Formula; Symmetry; System; experiment; Theory; Remark; Result
ordered CdS0.5Se0.5; Pmmn; -; -; DFT-LDA; -; density of states within about 0.4 eV of the Fermi level 0.298 states/eV per atom
TaNbVO6; Cm; spiral order, spins rotating in 120° steps; -; WC; -; "largest spin moment on one atom 1.962 μB; energy relative to the parallel start 6.786 meV per V atom"
TeO2; C2/c; -; TeO2 (alpha-TeO2 (paratellurite), P41212): smallest direct gap = 3.79 eV (powder, diffuse reflectance spectroscopy); revTPSS; -; calculated smallest direct gap 3.664 eV
Mo4Ru6CoNi; Cm; uniaxially strained by +1.5% along [001]; -; r2SCAN meta-GGA; -; volume 13.8 Å³ per atom
In3GaN3Sb; P3m1; uniaxially strained by +1% along [0001]; -; r2SCAN+rVV10; -; volume 18.5 Å³ per atom
thortveitite-type Sc2Ge2O7; -; -; -; r2SCAN meta-GGA; -; formation energy -2.79 eV per atom
C3Si7; Cm; +2.4% isotropic strain within the (001) plane; -; optB88-vdW; -; density of states within about 0.2 eV of the Fermi level 0.093 states/eV per atom
Re5Fe; Cmmm; -; -; AM05; -; magnetic moment 0.19 μB per atom
CoNi3Cu2; P3m1; uniaxially strained by -1.2% along [11-20]; -; PBEsol+DMFT; -; "largest lasting moment of a d shell in the paramagnet 0.982 μB; largest instantaneous moment of a d shell 1.669 μB; mass enhancement of the quasiparticles 2.233"
Hf2NbTe6; C2/m; -; -; AM05; doubtful: it includes the strain energy of another functional's geometry; formation energy -0.64 eV per atom
CaTiBr6; R-3; -; -; HSE06 hybrid DFT; -; calculated band gap 2.41 eV
In2AlSe4; I-4; -; -; PET-OMat-S (machine-learned potential); -; volume 30.5 Å³ per atom
MnTe; P63/mmc; -; ordered moment = 4.62 μB (for Mn, at 2 K, by neutron diffraction, on a single crystal); DFT (PBEsol); not the ground state; "density of states within about 0.4 eV of the Fermi level 1.048 states/eV per atom; spin polarisation near the Fermi level -42.00 %; largest spin moment on one atom 3.449 μB"
CoPtNi2; I-4m2; -; -; TM; -; "density of states within about 0.2 eV of the Fermi level 1.122 states/eV per atom; mean Fermi velocity 2.730 10⁵ m/s; spin polarisation near the Fermi level -69.14 %; largest spin moment on one atom 1.851 μB"
BaMnSb2; P4/nmm; -; BaMnSb2 (I4/mmm): ordered moment = 3.95 μB (for Mn, at 4 K, by neutron diffraction, on a single crystal); DFT (PBEsol); -; largest spin moment on one atom 3.613 μB
Cs2LiLaI6; Fm-3m; -; -; PET-OMAD-S (machine-learned potential); -; lowest optical phonon at the zone centre (negative if imaginary) -74.97 cm⁻¹